We ran MACE-MPA-0 (machine-learned potential) on ordered SrZr0.5Ti0.5O3 (space group P4/mmm, #123) (remark: without LO-TO splitting) and found that its highest-frequency Γ mode without LO–TO splitting is 783 cm⁻¹.
When In1 Mn1 Ni2 (space group Fm-3m, #225) (ε_biax = -0.8% in the (001) plane) is calculated with optB86b-vdW, the DOS within ~0.2 eV of E_F is 0.694 states/eV per atom, the avg. Fermi velocity v_F is 4.521 10⁵ m/s, the degree of spin polarisation around E_F is -34.06 % and the maximum local spin moment is 3.508 μ_B. Measurements on unstrained In1 Mn1 Ni2 (Fm-3m) find an ordered moment of 3.7 μB (for Mn, 15 K, XMCD).
We ran DFT (PBE) on Al2 B3 N3 P2 (space group Cm, #8) (remark: without LO-TO splitting) and found that its highest-frequency Γ mode without LO–TO splitting is 944 cm⁻¹.
We ran DFT (PBEsol) on ordered Si0.5Ge0.5 (space group P3m1, #156) (at 2 gigapascals) and found that its volume is 20.9 A^3/atom.
We ran PBEsol+D3(BJ) on C2 Cd3 Ge3 In2 (space group P-6m2, #187) (at 3 gigapascals) and found that its calculated bandgap energy is 0.00 eV.
We ran PBE+U on Mn2 O9 Te3 (space group P6_3/m, #176) and found that its lattice parameter a is 8.453 angstrom and its unit-cell parameter c is 7.680 angstrom.
When CdZnSSe (space group Pmm2) (at 1 GPa) is calculated with DFT (PBEsol), the softest optical mode frequency at q = 0 (negative if unstable) is 57.22 cm⁻¹.
We ran SCAN on polar orthorhombic zirconia (remark: doubtful: it includes the strain energy of another functional's geometry) and found that its formation energy per atom is -3.83 eV per atom. In the lab, ZrO2 (phase not stated) shows a formation enthalpy of -1086 kJ/mol (298 K).
We ran GW (G₀W₀@PBE) on Hf1 Mg2 O6 Pb1 (space group Amm2, #38) and found that its calculated lowest direct band-gap energy E_dir is 2.132 eV.
We ran DFT (PBE) on HFeSe2 (space group Pnnm) and found that its magnetic moment per atom is 0.20 Bohr magnetons per atom.
When CrO3 (space group Ama2) (+0.75% uniaxial strain along [001]) is calculated with PBE+D3(BJ) (remark: without LO-TO splitting), the highest-frequency Γ mode without LO–TO splitting is 1049 cm⁻¹.
When In4P3As (space group I-42m) is calculated with DFT (PBEsol), the elastic constant C13 is 50.31 GPa, the elastic constant C33 is 90.37 GPa, the elastic constant C44 is 41.20 GPa, the ν_H is 0.291, the Vickers hardness H_V from an empirical formula is 4.652 GPa and the polycrystalline P-wave velocity is 4.580 km/s.
When SnSi7 (space group Pmm2) is calculated with GFN1-xTB (tight binding), the Debye temperature Θ_D from the average sound velocity is 439.7 K.
When S10 Ta3 V1 (space group Pm, #6) is calculated with PET-MAD-S 1.6 (machine-learned potential), the softest optical mode frequency at q = 0 (negative if unstable) is -118.6 cm⁻¹.
We ran DFT-LDA on Ba2HfO4 (space group I4/mmm) (at 4 GPa) and found that its volume is 15.5 A^3/atom.
When Ga4 N3 Sb1 (space group P-43m, #215) (lattice fixed to that of Ga4AsN3) is calculated with DFT (PBE), the DOS within ~0.2 eV of E_F is 0.247 states/eV per atom.